DFT results

With r2SCAN, we obtain for NaMg2GaS4 (space group I-4, no. 82) a ΔEf of -1.34 eV per atom. Calculations on SrFe2Si2 (space group I4/mmm, no. 139) (nonmagnetic calculation) with r2SCAN yield a volume per atom of 17.0 Å³ per atom. With r2SCAN, we obtain for EuSeO4 (space group I41/a, no. 88) a density of 5.99 g/cc, a cohesive energy of 4.48 eV per atom and a density of states at the Fermi level of 0.11 per eV per atom. With r2SCAN+U, we obtain for Sm3CBi (space group Pm-3m, no. 221) a ΔE(2+ → 3+) of -0.49 eV per ion and a divalent-to-trivalent volume collapse of 11.4 %. Calculations on Ta3W6As (space group P4/nmm, no. 129) with r2SCAN yield a volume per atom of 16.6 Å³ per atom. With r2SCAN+rVV10, we obtain for tellurium(II) bromide (space group P21/c, no. 14) a density of 4.90 g/cc, a decomposition energy (negative if stable) of 93 meV/atom and a cohesive energy of 2.07 eV per atom. Experiment gives TeBr2 (phase not stated) a density of 5.24 g/cm³. Calculations on CoMnI4 (space group P2221, no. 17) with r2SCAN+U yield a max. atomic moment of 4.52 μB, a magnetisation μ0M of 0.00 T and a ferromagnetic stabilization energy relative to the lowest competing magnetic order of -34 meV per magnetic atom. Calculations on NiAs-type MnSb (space group P63/mmc) with r2SCAN yield a max. atomic moment of 3.88 μB, a magnetisation μ0M of 1.00 T, a magnitude of the spin polarisation P at the Fermi energy of 4 % and a ferromagnetic stabilization energy relative to the lowest competing magnetic order of 79.9 meV per magnetic atom. In experiments on MnSb (P63/mmc), the ordered moment is 3.3 μB (powder, for Mn, 293 K, form factor extrapolated to H = 0, neutron diffraction) and the saturation magnetisation is 0.892 T (298 K). Calculations on Sr2CrOsO6 (space group P4/mcc) with r2SCAN+U yield a ΔEf of -2.45 eV per atom. Calculations on ferroelectric sodium nitrite with r2SCANh yield a volume per atom of 12.9 Å³ per atom. As measured, it has a volume of 13.92 Å³/atom (diffraction). Calculations on KNiCl3 (space group Pm-3m) with r2SCAN+rVV10 yield a volume per atom of 21.7 Å³ per atom. As measured, KNiCl3 (P63cm) has a volume of 23.80 Å³/atom (diffraction). Calculations on brannerite-type zinc metavanadate with r2SCAN+U yield a volume per atom of 11.1 Å³ per atom. When ZnV2O6 (C2) is measured, the volume is 11.07 Å³/atom (diffraction).